zircon lutetium orthovanadate; r²SCAN0; theoretical largest energy gap near the Fermi level 5.513 eV; theoretical occupied-unoccupied gap 5.513 eV; vs experimental value: band gap 3.8 eV (single crystal)
BaSc2O4 (I41/amd), Cl substituting for O, 1 in 16; hybrid DFT (HSE06); theoretical largest energy gap near the Fermi level 3.329 eV; theoretical occupied-unoccupied gap 1.048 eV; total magnetization of the cell 1 μ_B; largest single-site spin moment (m_max) 0.169 μ_B
CaAl2S2Se2 (Cccm, #66), neutral Al monovacancy, periodic cell with 56 atoms; DD-PBE0; theoretical largest energy gap near the Fermi level 1.501 eV; theoretical occupied-unoccupied gap 1.448 eV; total magnetization of the cell 1 μ_B; largest single-site spin moment (m_max) 0.472 μ_B
orthorhombic Ba2SiO4 (Pnma), H substituting for O (site 2 of 3), 1 in 16; hybrid DFT (HSE06) (remark: doubtful: the moment doesn't fit the electron count, so bands are partly filled on this k-mesh); theoretical largest energy gap near the Fermi level 4.839 eV; theoretical occupied-unoccupied gap 0.000 eV; total magnetization of the cell 0.502 μ_B; largest single-site spin moment (m_max) 0.033 μ_B
Al4PAs3 (Pmn21), neutral P-on-Al antisite (site 2 of 4), 32-atom cell; hybrid DFT (HSE06); theoretical largest energy gap near the Fermi level 0.686 eV; theoretical occupied-unoccupied gap 0.329 eV
TaCoGe (F-43m, #216); evGW0@PBEsol; theoretical largest energy gap near the Fermi level 1.350 eV; theoretical occupied-unoccupied gap 1.350 eV
scheelite-type calcium molybdate; DFT (LDA); theoretical largest energy gap near the Fermi level 3.318 eV; theoretical occupied-unoccupied gap 3.318 eV; vs experimental value: band gap 3.79 eV (tetragonal scheelite, powder, UV-vis diffuse reflectance)
BaTiAs2O8 (C2/m, #12), substitutional Ge impurity at the As site, substitution level 1/8; HISS; theoretical largest energy gap near the Fermi level 3.660 eV; theoretical occupied-unoccupied gap 3.660 eV; total magnetization of the cell 1 μ_B; largest single-site spin moment (m_max) 0.808 μ_B
bismuth selenide (Bi2Se3) (R-3c, #167); DFT-PBEsol; theoretical largest energy gap near the Fermi level 0.617 eV; theoretical occupied-unoccupied gap 0.617 eV; vs experimental value: Bi2Se3 (rhombohedral, R-3m): band gap 0.3 eV (single crystal)
TlMnSbI6 (P312), neutral I vacancy, 27-atom cell; SCAN0 (remark: doubtful); theoretical largest energy gap near the Fermi level 1.760 eV; theoretical occupied-unoccupied gap 1.760 eV; total magnetization of the cell 16 μ_B
CdGeTeO6 (P312, #149), neutral interstitial Cd, periodic cell with 27 atoms; BEEF-vdW; theoretical largest energy gap near the Fermi level 1.083 eV; theoretical occupied-unoccupied gap 0.746 eV
Mg2CdHgTe4 (P3m1, #156), substitutional Bi impurity at the Hg site, substitution level 1/4; DFT-PBEsol (remark: doubtful: the moment doesn't fit the electron count, so bands are partly filled on this k-mesh); theoretical largest energy gap near the Fermi level 0.527 eV; theoretical occupied-unoccupied gap 0.000 eV
BaNCOI (Pnma), Si substituting for C, 1 in 8; DD-RSH-CAM; theoretical largest energy gap near the Fermi level 5.148 eV; theoretical occupied-unoccupied gap 5.148 eV
HfSSe (P1, #1), substitutional P impurity at the Se site (site 1 of 5), substitution level 1/10; r²SCAN+D3(BJ); theoretical largest energy gap near the Fermi level 0.785 eV; theoretical occupied-unoccupied gap 0.000 eV
triclinic CaGe2O5, substitutional Mn impurity at the Ge site (site 3 of 3), substitution level 1/8; RS-DDH; theoretical largest energy gap near the Fermi level 3.756 eV; theoretical occupied-unoccupied gap 3.756 eV; total magnetization of the cell 3 μ_B; largest single-site spin moment (m_max) 2.766 μ_B
In3Al3P4As2 (P3m1); DD-PBE0; theoretical largest energy gap near the Fermi level 1.628 eV; theoretical occupied-unoccupied gap 1.628 eV
cubic strontium titanate, substitutional Se impurity at the O site, substitution level 1/24; DFT-PBEsol (remark: doubtful: the cell's symmetry or starting geometry may have kept it from a lower structure); theoretical largest energy gap near the Fermi level 1.209 eV; theoretical occupied-unoccupied gap 1.209 eV; vs experimental value: undoped SrTiO3 (Pm-3m): band gap 3.2 eV (298 K)
ilmenite-type zinc metastannate (R-3, #148), substitutional Ti impurity at the Sn site, substitution level 1/8; DFT (r2SCAN); theoretical largest energy gap near the Fermi level 2.482 eV; theoretical occupied-unoccupied gap 2.482 eV; vs experimental value: undoped ZnSnO3 (R-3): band gap 3.7 eV (powder, optical absorption)
CdZn7S6Te2 (Cm, #8), substitutional Bi impurity at the Te site (next to 1 Cd and 3 Zn), substitution level 1/4; r²SCAN+D4 (remark: doubtful); theoretical largest energy gap near the Fermi level 0.321 eV
chromium antimony triselenide (CrSbSe3) (Pnma, #62); r²SCAN+rVV10; theoretical largest energy gap near the Fermi level 0.879 eV; theoretical occupied-unoccupied gap 0.879 eV; vs experimental value: band gap 0.7 eV (polycrystal, resistivity against temperature)
Cd3ZnS2Te2 (P3m1), neutral Cd vacancy (site 3 of 3), 32-atom cell; hybrid DFT (HSE06) (remark: doubtful: the moment doesn't fit the electron count, so bands are partly filled on this k-mesh); theoretical largest energy gap near the Fermi level 1.192 eV; theoretical occupied-unoccupied gap 0.000 eV; total magnetization of the cell 0.999 μ_B; largest single-site spin moment (m_max) 0.150 μ_B
kesterite Cu2ZnGeS4 (I-4); hybrid DFT (HSE06); theoretical largest energy gap near the Fermi level 1.998 eV; theoretical occupied-unoccupied gap 1.998 eV; vs experimental value: band gap 2.07 eV (300 K, optical transmission)
cesium tetrabromogallate (CsGaBr4) (Pnma, #62), neutral Ga monovacancy, periodic cell with 24 atoms; DFT-PBEsol; theoretical largest energy gap near the Fermi level 1.245 eV; theoretical occupied-unoccupied gap 0.380 eV
RbLiBr2 (P4/nmm, #129); HISS; theoretical largest energy gap near the Fermi level 5.519 eV; theoretical occupied-unoccupied gap 5.519 eV